Q: What does vdW-DF3-opt2 give for SSe₃Ta₄Ti₄ [I4mm, #107]?
A: The formation energy per atom is -0.84 eV atom⁻¹.

Q: What does DFT-PBEsol give for GaRu₃Sc₂ [Cmmm, #65]?
A: The formation energy per atom is -0.47 eV atom⁻¹.

Task: estimate the WC result for Ag₂CuS₄Sb [I4̄2m, #121].
Answer: mean density of states in a window of roughly ±0.2 eV centred on EF 0.231 states/eV per atom, shear modulus (VRH average) 15.96 GPa, modulus of elasticity (Hill average) 44.33 GPa, second-order elastic constant C11 75.20 GPa, second-order elastic constant C12 58.33 GPa and second-order elastic constant C13 61.75 GPa

Task: estimate the DFT-r2SCAN result for D019 WCo3 [P63/mmc] (-3% biaxial strain in the (10-10) plane).
Answer: unit-cell edge length c 3.986 Å, mass per unit volume 13.70 g cm⁻³, average nearest-neighbor distance 2.423 Å, distance from tungsten to the closest atom in its first coordination shell 2.452 Å, maximum distance from W to its first-shell neighbors 2.556 Å and strain along the (101̄0) plane normal 2.295 %
When unstrained WCo3 (P63/mmc) is measured, a = 5.12, c = 4.116 Å (quoted from experiment).